Simulation summary

Zr2NiAuIn in Cmmm
functional: revPBE
formation enthalpy: -0.50 eV per atom

chalcopyrite MgSiP2
functional: SCAN
V/N: 20.7 Å³/atom
experiment: volume 20.65 Å³/atom (diffraction)

In7Ga in Cmmm, +1.5% axial strain in the [100] direction
functional: DFT (PBE)
longest In–X distance (X = first-shell neighbor): 3.396 Å
⟨ε_⊥⟩: -0.696 %

AgScPBr in R3m
functional: MACE-MPA-0 (machine-learned potential)
elastic constant C11: 80.35 GPa
elastic constant C12: 22.67 GPa
elastic constant C13: -3.10 GPa
elastic constant C33: 15.89 GPa
elastic constant C44: -2.82 GPa

WVC2 in Pmm2
functional: DFT (PBE)
V/N: 10.0 Å³/atom

hexagonal K2CO3, -1.5% axial strain in the [0001] direction
functional: DFT (PBE)
⟨ε_⊥⟩: 0.325 %

AgInSn2 in P-6m2
functional: PET-OMat-S (machine-learned potential)
V/N: 27.0 Å³/atom

AuGe2 in Fm-3m
functional: DFT (PBEsol)
N(E) within ~0.2 eV of E_F: 0.520 states/eV per atom
mean Fermi speed: 8.587 10⁵ m/s

Sn2S3Se in Imm2, +1.2% axial strain in the [100] direction
functional: GLLB-SC
calculated band gap E_g: 1.75 eV

FeNiCl4 in Cmmm
functional: HSEsol
magnetization M: 0.33 μB per atom

In2Cd in I4/mmm
functional: DFT-LDA
N(E) within ~0.2 eV of E_F: 0.422 states/eV per atom

CdHgBr4 in P-4m2, +2% biaxial strain in the (001) plane
functional: HSE06 hybrid DFT
calculated band gap E_g: 2.58 eV